Calculated properties

According to r²SCAN, cuprite Cu₂O (+3% uniaxial strain along [110]) (remark: without LO-TO splitting) has a highest optical phonon frequency at Γ of 651 cm-1. In experiments on unstrained Cu2O (Pn-3m), the highest zone-centre phonon is 79 meV (Γ4- (Γ15-) mode). According to LDA, SrCaZnGa (#216) (remark: doubtful) has a Fermi velocity averaged over the Fermi surface of 5.485 10⁵ m/s. At the LDA level, ZrCuGa₅ (#123) shows a theoretical VBM–CBM gap of 0.00 eV. According to HSE06, In₂Ga₂S₅Se (#5) (-4.5% uniaxial strain along [100]) has a theoretical minimum direct energy gap of 1.147 eV, an E_strain of 12.61 meV atom⁻¹ and an applied uniaxial stress (σ > 0 for tension) of -4.517 GPa. At the PET-OMat-S (machine-learned potential) level, Ta₂GeC (#160) shows an incompressibility of 212 GPa. According to PBEsol, L12 Ni₃Co (#221) (+2.4% biaxial strain in the (001) plane) has a density of electronic states g(E) within roughly 0.2 eV on either side of the Fermi level of 1.543 states/eV per atom, a Fermi velocity averaged over the Fermi surface of 2.161 10⁵ m/s, a spin polarization near the Fermi level of -79.47 %, a largest atomic spin magnetic moment of 1.730 μ_B, an E_strain of 10.46 meV atom⁻¹ and an average in-plane stress (tensile positive) of 6.016 GPa. When unstrained Ni3Co (alloy, Fm-3m) is measured, the ordered moment is 1.9 μB (for Co, neutron diffuse scattering). According to r²SCAN, Ba2SrCaSb2 (P-4m2) has an E_form of -0.98 eV atom⁻¹. At the vdW-DF-cx level, Ta₂HfVN₄ (#99) shows a theoretical VBM–CBM gap of 0.00 eV. According to HSE06, HfZrSi₂O₈ (#82) (+2.4% biaxial strain in the (001) plane) has a theoretical VBM–CBM gap of 5.90 eV. At the PBEsol+SOC level, Y₄Ir₂AgAuC₂ (#139) shows a density of electronic states g(E) within roughly 0.2 eV on either side of the Fermi level of 0.311 states/eV per atom. At the r²SCAN level, fergusonite LuNbO₄ shows an average distance from the Lu site to its 8 nearest neighbors of 2.316 Å. At the r²SCAN level, Cs2PbBr4 (C2/m) (+1% biaxial strain in the (010) plane) shows a static dielectric constant κ of 12.3. According to SevenNet-l3i5 (machine-learned potential), K₂SnHfTeSe₃ (#6) has an incompressibility of 28 GPa. At the LDA level, FeSi₂ (#225) shows an average volume per atom of 12.4 Å^3/atom. Measurements on FeSi2 (P4/mmm) find a volume of 12.88 Å³/atom (diffraction). At the r²SCAN level, MnNi₅ (#187) shows a total magnetic moment per atom of 1.19 μB per atom. At the rVV10 level, rhombohedral Bi₂Se₃ (-4.5% uniaxial strain along [0001]) (remark: without LO-TO splitting) shows a highest optical phonon frequency at Γ of 168 cm-1. As measured, unstrained Bi2Se3 (rhombohedral alpha, R-3m) has a highest zone-centre phonon of 172 cm⁻¹ (single crystal, Raman spectroscopy).